{"compound": "BaMn2Ge2", "space_group": "I4/mmm", "method": "HSE06 hybrid DFT", "magnetic moment [μB/atom]": 1.56}
{"compound": "Sn3Te2S2", "space_group": "No. 2", "system": "Se incorporated on the Te sublattice (Se_Te), 1 in 10", "method": "GGA-PBEsol", "energy of substitution [eV]": -0.23}
{"compound": "zinc-blende indium monoantimonide", "space_group": "No. 216", "system": "Ru incorporated on the In sublattice (Ru_In), 1 in 16", "method": "DFT-LDA", "remark": "doubtful: it includes the strain energy of another functional's geometry", "energy of substitution [eV]": 2.11}
{"compound": "K2TlFeO4", "space_group": "No. 82", "method": "N12", "remark": "not the ground state", "VRH shear modulus G [GPa]": 13.20, "Young's modulus (Voigt–Reuss–Hill average) [GPa]": 36.07, "C11 [GPa]": 97.75, "C12 [GPa]": 37.15, "C13 [GPa]": 42.56, "C33 [GPa]": 37.91}
{"compound": "Mg4ScZn5", "space_group": "No. 123", "system": "(110) slab, 6.9 Å film", "method": "AM05", "remark": "doubtful: it includes the strain energy of another functional's geometry", "γ_surf [J m-2]": 1.16}
{"compound": "W5Ir4Ni", "space_group": "No. 123", "system": "(110) slab, 7.7 Å film", "method": "BEEF-vdW", "remark": "doubtful: it includes the strain energy of another functional's geometry", "γ_surf [J m-2]": 3.38}
{"compound": "dicalcium stannate", "space_group": "No. 55", "system": "(100) slab, 14.3 Å film", "method": "SG4", "remark": "doubtful: it includes the strain energy of another functional's geometry", "γ_surf [J m-2]": 1.57}
{"compound": "ordered Mg0.4Cd0.6S", "space_group": "No. 160", "system": "Cu incorporated on the Mg sublattice (Cu_Mg) (site 1 of 2), 1 in 8", "method": "DD-RSH-CAM", "calculated energy separation between the highest filled and lowest empty states [eV]": 3.364, "net magnetic moment of the simulation cell (spin only) [μB]": 1, "maximum local spin moment [μB]": 0.881}
{"compound": "Fr2Na3Br5", "space_group": "No. 12", "system": "(010) slab, 4.7 Å film", "method": "GGA-PBEsol", "valence band maximum below the vacuum level [eV]": 5.49}
{"compound": "ScPtPdIn", "space_group": "No. 216", "method": "PBEsol+DMFT", "maximum long-time d-shell magnetic moment in the paramagnetic phase [μB]": 0.000, "max. instantaneous d moment [μB]": 0.697, "quasiparticle mass enhancement": 1.006}
{"compound": "RbAu3Se2", "space_group": "No. 164", "method": "vdW-DF", "VRH shear modulus G [GPa]": 7.54, "Young's modulus (Voigt–Reuss–Hill average) [GPa]": 19.25, "C11 [GPa]": 30.17, "C12 [GPa]": 13.54, "C13 [GPa]": 10.09, "C33 [GPa]": 13.96}
{"compound": "ordered FrBr0.4I0.6", "space_group": "No. 12", "method": "GGA-PBEsol", "remark": "doubtful", "m_h* (harmonic average over directions) [m0]": 1.641}
{"compound": "Ti7CN6", "space_group": "No. 12", "system": "neutral N monovacancy (V_N) (site 1 of 3), 42-atom cell, from the pure elements", "method": "MACE-MPA-0 (machine-learned potential)", "formation energy E_f [eV]": 2.83}
{"compound": "RaAs2O6", "space_group": "No. 162", "system": "(10-11) slab, 10.4 Å film", "method": "HSE06 hybrid DFT", "EA [eV]": 2.87}
{"compound": "TiTaAl4", "space_group": "No. 63", "system": "(010) slab, 18.2 Å film", "method": "r2SCAN meta-GGA", "average nearest-neighbour interatomic distance [Å]": 2.715, "slab thickness between the outermost nuclei [Å]": 16.45, "shortest interatomic distance d_min [Å]": 2.663}
{"compound": "Cr2FeAl", "space_group": "No. 216", "system": "(110) slab, 6.0 Å film", "method": "WC", "remark": "doubtful", "work function [eV]": 4.67}
{"compound": "Pd3Au4Cu", "space_group": "No. 12", "method": "HSE06 hybrid DFT", "remark": "doubtful: the average over energy may be far from the value at the Fermi level itself, and can even change the other way", "DOS near E_F (about ±0.4 eV) [states/eV per atom]": 0.256}
{"compound": "BaTiN2", "space_group": "P4/nmm", "system": "neutral Ti vacancy, 32-atom cell, from the pure elements", "method": "GGA-PBEsol", "remark": "doubtful", "formation energy E_f [eV]": 10.14}
{"compound": "Cu2ZnSiS2Te2", "space_group": "Fmm2", "method": "r2SCAN meta-GGA", "median ħω of optical transitions [eV]": 4.618}
{"compound": "orthorhombic perovskite barium metatitanate", "method": "r2SCAN meta-GGA", "lattice parameter a [Å]": 3.975, "cell parameter along the b axis [Å]": 5.703, "unit cell dimension c [Å]": 5.727, "measured": "a = 3.99, b = 5.669, c = 5.682 Å (diffraction, on the paper's own axes)"}
{"compound": "zinc-blende beryllium selenide", "space_group": "No. 216", "system": "Au incorporated on the Be sublattice (Au_Be), 1 in 27", "method": "HSE06 hybrid DFT", "calculated widest band gap in the vicinity of the Fermi level [eV]": 2.675, "calculated energy separation between the highest filled and lowest empty states [eV]": 0.000, "maximum local spin moment [μB]": 0.183, "measured": "undoped BeSe (F-43m): band gap 4.2 eV"}
{"compound": "Zr2VSe6", "space_group": "R-3", "system": "sheet, 1 layer", "method": "HSE06+D3(BJ)", "valence band maximum below the vacuum level [eV]": 5.74}
{"compound": "ordered GeS0.375Te0.625", "space_group": "No. 8", "system": "neutral Te monovacancy (V_Te) (site 3 of 3), 32-atom cell, from the pure elements", "method": "DFT-LDA", "remark": "doubtful: it includes the strain energy of another functional's geometry", "formation energy E_f [eV]": 2.15}
{"compound": "ZnGaNO", "space_group": "No. 26", "system": "(010) slab, 5.6 Å film", "method": "HSE06 hybrid DFT", "calculated min. direct gap [eV]": 3.188}
{"compound": "UOSe", "space_group": "P4/nmm", "system": "(100) surface, 5.7 Å film", "method": "PBEsol+SOC", "remark": "doubtful", "work function [eV]": 4.09}
{"compound": "CuMnGaS3", "space_group": "No. 1", "system": "neutral S monovacancy (V_S) (next to 1 Cu, 1 Ga and 2 Mn), 36-atom cell", "method": "GGA-PBEsol", "net magnetic moment of the simulation cell (spin only) [μB]": 0.000, "maximum local spin moment [μB]": 3.988}
{"compound": "Mg4SnSb", "space_group": "No. 123", "system": "(101) slab, 15.7 Å film", "method": "HSE06 hybrid DFT", "DOS near E_F (about ±0.2 eV) [states/eV per atom]": 0.380}
{"compound": "LuVO4", "space_group": "C2/c", "system": "Y substituting for V, 1 in 4", "method": "AK13", "calculated energy separation between the highest filled and lowest empty states [eV]": 1.068}
{"compound": "CoCrP2", "space_group": "No. 26", "method": "GGA-PBEsol", "longitudinal wave speed c_L in a polycrystal [km/s]": 7.789, "S-wave velocity of the polycrystalline material [km/s]": 4.549, "Debye temperature derived from elastic moduli [K]": 665.8}
{"compound": "praseodymium cuprate", "space_group": "No. 139", "method": "r2SCAN meta-GGA", "mean atomic volume [Å³/atom]": 13.3, "measured": "volume 13.69 Å³/atom (diffraction)"}
{"compound": "ZnO", "space_group": "R3m", "system": "neutral Zn vacancy (site 2 of 3), 24-atom cell, O-rich", "method": "r2SCAN meta-GGA", "formation energy E_f [eV]": 2.77}
{"compound": "La2NiGeO6", "space_group": "No. 12", "system": "neutral antisite Ni on the La sublattice (Ni_La), 30-atom cell", "method": "r2SCAN meta-GGA", "remark": "not the ground state", "net magnetic moment of the simulation cell (spin only) [μB]": 7, "maximum local spin moment [μB]": 1.663}